crystal, space group, case, theory, remark, maximum zone-center phonon frequency (no LO-TO splitting) [cm⁻¹], measured
Ni2SiO4 spinel, -, +3% biaxial strain in the (111) plane, PET-OMat-S (machine-learned potential), without LO-TO splitting, 778, "unstrained Ni2SiO4 (spinel, Fd-3m): highest zone-centre phonon = 849 cm⁻¹ (Raman)"
In3GaS3Se3, R3, -2% biaxial strain in the (0001) plane, r2SCAN, without LO-TO splitting, 300, -
orthorhombic Cs4Na2Li2TeSe3, "Fmm2, no. 42", -, HSE06, without LO-TO splitting, 277, -
tetragonal AuAg4, "I4/m, no. 87", at 10 GPa, HSE06, without LO-TO splitting, 175, -
Heusler TiNi2In, -, -, MACE-MPA-0 (machine-learned potential), without LO-TO splitting, 185, -
tetragonal Ag4RhCu, "I422, no. 97", on the lattice of Mg4RhCu, r2SCAN, without LO-TO splitting, 201, -
trigonal Cd2B, "P-3m1, no. 164", -, PBEsol, without LO-TO splitting, 566, -
orthorhombic BaMg2P2, "Fddd, no. 70", -, PBEsol, without LO-TO splitting, 382, -
tetragonal SrZn2GaSi, "I4mm, no. 107", -, PBEsol, without LO-TO splitting, 319, -
hexagonal NaO, "P-62m, no. 189", -, r2SCAN, without LO-TO splitting, 862, "highest zone-centre phonon = 793 cm⁻¹ (powder, Raman spectroscopy)"
tetragonal Hf2GeN4, "I-42d, no. 122", +1.2% uniaxial strain along [001], r2SCAN, without LO-TO splitting, 791, -
orthorhombic Li2Na2HfTe4, "C222, no. 21", -, r2SCAN, without LO-TO splitting, 462, -